Simulation summary

DD-RSH-CAM with spin-orbit coupling run on wurtz-stannite Ag2CdGeS4 finished: calculated band-gap energy = 2.3 eV [experiment: Ag2CdGeS4 (Pna21): band gap = 2.32 eV (UV/vis/NIR diffuse reflectance)]
Meep, on r2SCAN+rVV10 run on tetragonal SrIr2Sn2 in P4/nmm, #129, gap: HSE06 finished: mask-induced best-focus difference between two pitches = 5.6 nm, contrast for dense lines and spaces on the mask = 97.9 %
Boltzmann equation in r2SCAN run on orthorhombic ErYAl2O6 in Pmc21, #26 finished: wave-like tunneling fraction of the lattice thermal conductivity at room temperature from the Boltzmann transport equation with r2SCAN = 6.41 %, anisotropy factor κ_lat(max)/κ_lat(min) at room temperature from the BTE with the r2SCAN meta-GGA = 1.17, 300 K lattice thermal conductivity (LTC) in the lowest-κ direction from r2SCAN Boltzmann transport calculations = 8.46 W/m-K, average phonon broadening relative to mode frequency at room temperature from the BTE with the r2SCAN functional = 1.52 %, avg. lattice thermal conductivity (LTC) at room temperature with the r2SCAN meta-GGA = 9.26 W/m-K
PBEsol, on the structure from HSEsol run on sulvanite-type Cu3TaTe4 finished: electronic dielectric constant calculated with PBEsol = 9.39
r2SCAN run on orthorhombic RaVSe3 in Cmc21, #36 finished: largest atomic magnetic moment = 1.05 μ_B, Js = 0.09 T, energy of the lowest non-ferromagnetic order relative to the ferromagnetic state = 1 meV per magnetic atom
r2SCAN+rVV10 run on tetragonal K2CdGeTe4 in I-42m, #121 finished: shear modulus = 13 GPa, Young's modulus (Y) = 32 GPa
r2SCAN run on hexagonal ZnNb3Se6 in P6322, #182, (0001) surface finished: workfunction = 4.5 eV
PBEsol run on monoclinic Cu2ZrTe3 in C2/m, #12, (20-1) surface finished: workfunction = 4.4 eV
r2SCAN+U run on ureyite (NaCrSi2O6), (11-1) surface finished: surface energy = 1.3 J/m2
r2SCAN+D4 run on 1T-ZrS2 finished: shear modulus = 23 GPa, Young's modulus (Y) = 57 GPa
r2SCAN+rVV10 run on orthorhombic MgGa2SiN4 in Pmn21, #31, temperature: 300, grain: 20 finished: lattice thermal conductivity along the c axis at room temperature (BTE, r2SCAN) = 77.61 W/m-K
r2SCAN run on tetragonal CdAl4Sb4S in I-4, #82 finished: compression modulus = 54 GPa